Within GLLB-SC, TiO₂(101̄1) in P3₂21, No. 154 (7.8 Å film) is found to have a theoretical smallest direct gap of 5.971 eV. Experimentally, bulk TiO2 (anatase, I41/amd) has a smallest direct gap of 3.98 eV (experiment quoted from earlier work).

TiMoNi₄(110) in C2/m, No. 12 (10.1 Å film) was studied in DFT-r2SCAN, where its density of states within about 0.2 eV of the Fermi level equals 0.748 states/eV per atom.

Within AM05, Ba₂GeSi in Amm2, No. 38 (remark: doubtful: it includes the strain energy of another functional's geometry) is found to have an energy of formation of -0.62 eV per atom.

Within PBE+D3(BJ), Tl on the Sn site (TlSn) in a sheet of SnSb₂Te₄ (under +1% of biaxial strain in its plane, 1 in 4) (remark: doubtful: it includes the strain energy of another functional's geometry) is found to have a substitution energy of 0.56 eV.

MnP-type PtGe(100) in Pnma, No. 62 (8.7 Å film) was studied in PBE+rVV10L (remark: doubtful: it includes the strain energy of another functional's geometry), where its surface energy equals 1.59 J/m².

N on the O site (NO) (4-fold site) in CsGaRe₂O₆ in P4/mmm, No. 123 (16.7% N) was studied in DFT-PBEsol, where its lattice constant a equals 5.931 Å, its lattice constant c equals 3.796 Å, its mean distance from the doped site to its 2 nearest neighbours equals 1.898 Å and its change in volume per atom equals 0.181 %.

ZrTiSi₂(010) in P2₁/m, No. 11 (5.5 Å film) was studied in DFT-r2SCAN (remark: doubtful: it includes the strain energy of another functional's geometry), where its surface energy equals 1.87 J/m².

Li₂SnN₂(101̄1) in P3̄m1, No. 164 (10.0 Å film) was studied in DFT-PBEsol, where its mean distance to the nearest neighbour equals 1.996 Å, its distance between the film's outermost nuclei equals 11.60 Å and its shortest distance between two atoms equals 1.822 Å.

The (111) surface of Pd in Fm-3m (13.4 Å film) was studied in DFT-PBEsol, where its work function equals 5.39 eV. Measurements on it find a work function of 5.67 eV ((111) face, from a review of measurements).

Within DFT-PBEsol, the neutral Sb vacancy (VSb) in Ga₄SbAs₃ in P3m1, No. 156 (32-atom cell) (remark: doubtful) is found to have a net spin moment of the cell of 0.328 μB and a largest spin moment on one atom of 0.036 μB.

A 2D sheet of Sn₃GeS₈ in P2/m, No. 10 (1 layer) was studied in PBE+D3(BJ), where its hole mass (harmonic mean over directions) equals 0.431 m_e.

Ga₂Al₃As₄Sb in R3m, No. 160 was studied in DFT-PBEsol (remark: without LO-TO splitting), where its top optical phonon equals 374 cm⁻¹.